DFT results

KF (potassium fluoride) (Fm-3m, #225) / r²SCAN+rVV10 / computed E$_{g}$ (direct): 6.916 eV [lab value: band gap = 10.7 eV (rocksalt)]
Na4NBr (P-6m2), on the lattice of Na4NCl / PBE0 / computed E$_{g}$ (direct): 0.653 eV
YGaAl$_{2}$N$_{4}$ (P3m1, #156) / HSE06@PBE / computed E$_{g}$ (direct): 3.239 eV
ordered Sc$_{0.5}$Al$_{0.5}$N (Pna2$_{1}$, #33) / r²SCAN / computed E$_{g}$ (direct): 3.467 eV
ordered InSe$_{0.5}$S$_{0.5}$ (P-3m1, #164), -1.5% biaxial strain in the (0001) plane / HSE06 / computed E$_{g}$ (direct): 1.492 eV
NaZnBO$_{3}$ (C2/c, #15) / HSE06@PBE / computed E$_{g}$ (direct): 4.928 eV
CaCH2O3Cl (C2/m), +2% biaxial strain in the (001) plane / GGA-PBE / computed E$_{g}$ (direct): 3.704 eV
Sn$_{2}$AlTaO$_{6}$ (P4/mmm, #123) / mBJ / computed E$_{g}$ (direct): 1.913 eV
ordered AlSe$_{0.5}$S$_{0.5}$ (P2$_{1}$/m, #11) / HSE06@PBE / computed E$_{g}$ (direct): 2.419 eV
HfTiZr2O8 (I-42m), +1.5% biaxial strain in the (001) plane / GW (G0W0 from PBE) / computed E$_{g}$ (direct): 5.277 eV
cubic barium metatitanate / GW (G0W0 from PBE) / computed E$_{g}$ (direct): 3.180 eV [lab value: band gap = 3.41 eV (thermal gap from high-temperature equilibrium conductivity (above 600 C), conductivity minimum vs PO2)]
Sc$_{2}$InN$_{3}$ (P-3m1, #164), +3.6% shear strain between [0001] and [1-100] / HSE06 / computed E$_{g}$ (direct): 2.188 eV
ordered Zr$_{0.5}$Ti$_{0.5}$O$_{2}$ (Cmmm, #65), +1.6% biaxial strain in the (100) plane, other dimensions held / r²SCAN / computed E$_{g}$ (direct): 2.447 eV [lab value: unstrained Zr0.5Ti0.5O2 (alloy, Pbcn): band gap = 3.65 eV (diffuse reflectance at room temperature)]
ordered In$_{0.25}$Ga$_{0.75}$Se$_{0.75}$S$_{0.25}$ (P3m1, #156), -1% biaxial strain in the (0001) plane / HSE06@PBE / computed E$_{g}$ (direct): 1.642 eV
ordered Sn$_{0.5}$Ge$_{0.5}$O$_{2}$ (Cmmm, #65), +4.5% uniaxial strain along [100] / LAK / computed E$_{g}$ (direct): 1.766 eV
GeI$_{2}$ (germanium(II) iodide) (P4$_{2}$/mnm, #136) / HSE06 / computed E$_{g}$ (direct): 2.175 eV [lab value: GeI2 (P-3m1): band gap = 2.59 eV (optical measurement)]